Computed values

r2SCAN meta-GGA predicts that MgAl2O4 (R3m) (remark: without LO-TO splitting) has a top zone-centre optical mode of 784 cm-1. In the lab, MgAl2O4 (cubic spinel, Fd-3m) shows a highest zone-centre phonon of 782 cm⁻¹ (single crystal, Raman spectroscopy). r2SCAN meta-GGA predicts that Ba2Sr3Pd (Immm, No. 71) (ε_biax = -0.8% in the (001) plane) (remark: without LO-TO splitting) has a top zone-centre optical mode of 141 cm-1. r2SCAN meta-GGA gives copper germanium telluride (Imm2, No. 44) (ε_biax = -1% in the (010) plane) (remark: without LO-TO splitting) a top zone-centre optical mode of 221 cm-1. r2SCAN+D3(BJ) gives K2HfTeO6 (Fm-3m, No. 225) (remark: without LO-TO splitting) a top zone-centre optical mode of 861 cm-1. r2SCAN meta-GGA predicts that Mg2HgZnTe4 (P3m1) (remark: without LO-TO splitting) has a top zone-centre optical mode of 279 cm-1. PET-MAD-S 1.6 (machine-learned potential) gives YRuIn5 (P4/mmm, No. 123) (remark: without LO-TO splitting) a top zone-centre optical mode of 204 cm-1. DFT (PBEsol) gives Pd2AuGaSn (P3m1, No. 156) (remark: without LO-TO splitting) a top zone-centre optical mode of 217 cm-1. r2SCAN meta-GGA predicts that ordered Cs0.5KRb0.5AuP (Pm, No. 6) (+2% biaxial (001) strain at constant perpendicular cell length) (remark: without LO-TO splitting) has a top zone-centre optical mode of 298 cm-1.